DFT results

[PET-OMat-S (machine-learned potential)] Hg6SSeTe6Zn2 (space group R3m): bulk modulus = 37 GPa
[PBE] Co4La7Ni12 (space group I-42m): magnetic moment = 0.16 μB/atom
[r2SCAN+rVV10] skippenite (Bi2Se2Te) (space group R-3m) (remark: doubtful: it includes the strain energy of another functional's geometry): formation energy = -0.35 eV/atom [observed: formation enthalpy -128 kJ/mol]
[SCAN] CdI2-type Se2Zr (remark: doubtful: it includes the strain energy of another functional's geometry): energy relative to the P42/nmc structure = -286.0 meV/atom
[PET-OMat-S+D3(BJ) (machine-learned potential)] InTe (space group P-6m2), -1.5% biaxial strain in the (0001) plane: volume = 34.5 Å³/atom [observed: unstrained InTe (Fm-3m): volume 29.22 Å³/atom (diffraction)]
[rev-vdW-DF2] B6N5P (space group P-6m2): electron effective mass = 0.09 m_e
[CHGNet 0.3.0 (machine-learned potential)] CdO3Sn (space group R32), -1.6% biaxial strain in the (11-20) plane: volume = 13.3 Å³/atom
[SevenNet-0 (machine-learned potential)] Zr2CO (space group P63/mmc): elastic constant C44 = 47.77 GPa, Poisson's ratio (Hill average) = 0.331, longitudinal speed of sound in a polycrystal = 6.571 km/s, transverse speed of sound in a polycrystal = 3.302 km/s, elastic Debye temperature = 471.0 K
[BLYP] Ge5N8Si (space group Pm): theoretical band gap = 2.65 eV
[r2SCAN] ilmenite NaO3Sb: electron effective mass = 0.41 m_e
[r2SCAN] gray tin (Sn): volume = 35.4 Å³/atom [observed: volume 34.19 Å³/atom (diffraction)]
[PBE] PdSeTe (space group P2_1/c): shortest distance from Te to its first shell of neighbours = 2.682 Å, longest distance from Te to its first shell of neighbours = 2.830 Å
[r2SCAN] β-SrCN2 (space group R-3m): volume = 17.2 Å³/atom [observed: volume 17.12 Å³/atom (293 K, diffraction)]
[LAK] MoNb (space group R-3m): formation energy = 0.26 eV/atom
[WC] rock-salt SY (space group Fm-3m), at 4.5 GPa: density of states within about 0.2 eV of the Fermi level = 0.419 states/eV per atom, mean Fermi velocity = 9.368 10⁵ m/s
[PBEsol] LiCo2S2O2 (space group Cm), +0.8% biaxial strain in the (001) plane: energy relative to the unstrained cell = 0.576 meV/atom, mean in-plane stress, positive in tension = 1.207 GPa
[r2SCAN] AsGa2P (space group P-4m2): static dielectric constant = 12.4
[GFN1-xTB (tight binding)] WS2 (space group P63/mmc), +1% biaxial strain in the (0001) plane: energy relative to the unstrained cell = 2.479 meV/atom, mean in-plane stress, positive in tension = 2.295 GPa
[PBE] Er4NiBiSb8 (space group C2/m): lattice constant a = 23.69 Å, lattice constant b = 4.106 Å, lattice constant c = 15.34 Å, β of the conventional cell = 98.80 °
[PBE0] NbP2Ta (space group C2): theoretical band gap = 0.00 eV
[SevenNet-l3i5 (machine-learned potential)] AlGa4InN6 (space group Cm), +0.75% shear strain between [100] and [010]: energy relative to the unstrained cell = 0.179 meV/atom, shear stress = 0.630 GPa
[r2SCAN] PtSe4Sn, two-dimensional crystal, +2% biaxial strain in its plane: ionization potential = 5.89 eV
[revPBE] Ni3PtSi4 (space group Pm): density of states within about 0.2 eV of the Fermi level = 0.299 states/eV per atom
[PBEsol] InN4Sc3 (space group C2/m), -0.5% biaxial strain in the (001) plane: volume = 11.5 Å³/atom